{"formula": "Pb5STe4", "sg": "I4/mmm", "xc": "AM05", "volume [Å3/atom]": 32.8}
{"formula": "Cs2SnGeCl6", "sg": "P4/mmm", "case": "at 8 GPa", "xc": "GGA-PBEsol", "length of lattice vector a [Å]": 5.050, "lattice constant c [Å]": 10.05, "volumetric mass density [g/cm³]": 4.338, "average nearest-neighbor distance [Å]": 2.698}
{"formula": "RuZrN2", "sg": "P-6m2", "xc": "WC", "average DOS within approximately ±0.2 eV of the Fermi level [states/eV per atom]": 0.680, "mean magnitude of the group velocity on the Fermi surface [10⁵ m/s]": 2.791}
{"formula": "ZnSiN2", "sg": "P3m1", "xc": "PET-MAD-S 1.6 (machine-learned potential)", "frequency of the lowest Γ-point optical mode (negative values denote imaginary frequencies) [cm^-1]": 180.8}
{"formula": "InGa3P4", "sg": "R3m", "case": "+1.5% equibiaxial strain in (0001)", "xc": "GGA-PBEsol", "reciprocal of the direction-averaged inverse hole effective mass [m0]": 0.200, "strain energy per atom [meV atom⁻¹]": 4.816, "mean in-plane stress σ∥ (positive = tensile) [GPa]": 2.450}
{"formula": "double perovskite Ba2YNbO6", "case": "lattice parameters set to Ba2ScNbO6 values", "xc": "GW (G₀W₀@PBE)", "calculated minimum vertical band gap [eV]": 4.575, "experimental value": "unstrained Ba2YNbO6 (Fm-3m): band gap 3.8 eV (powder, diffuse reflectance)"}
{"formula": "WMoTe4", "sg": "P-6m2", "case": "+1% biaxial strain in the (0001) plane", "xc": "LDA+SOC", "calculated bandgap [eV]": 0.50}
{"formula": "PtMn2", "sg": "Immm", "xc": "rSCAN", "remark": "not the ground state", "magnetization M [μB per atom]": 2.86}
{"formula": "Pt2Mo-type VNi2", "xc": "r²SCAN", "average DOS within approximately ±0.2 eV of the Fermi level [states/eV per atom]": 0.820, "mean magnitude of the group velocity on the Fermi surface [10⁵ m/s]": 3.621}
{"formula": "anti-ReO3 Cu3N", "case": "-3.6% [001] uniaxial strain", "xc": "r²SCAN", "volume [Å3/atom]": 13.4, "experimental value": "unstrained Cu3N (Pm-3m): volume 13.87 Å³/atom (diffraction)"}
{"formula": "GeSi2", "sg": "I-4m2", "case": "-1% equibiaxial strain in (001)", "xc": "Tersoff (force field)", "strain energy per atom [meV atom⁻¹]": 1.963, "mean in-plane stress σ∥ (positive = tensile) [GPa]": -1.519}
{"formula": "AuCu2I3", "sg": "P3m1", "case": "+1.2% [11-20] uniaxial strain", "xc": "PBE+D3(BJ)", "remark": "doubtful: the differences between the cells may be largely numerical noise or rounding", "reciprocal of the direction-averaged inverse hole effective mass [m0]": 0.354}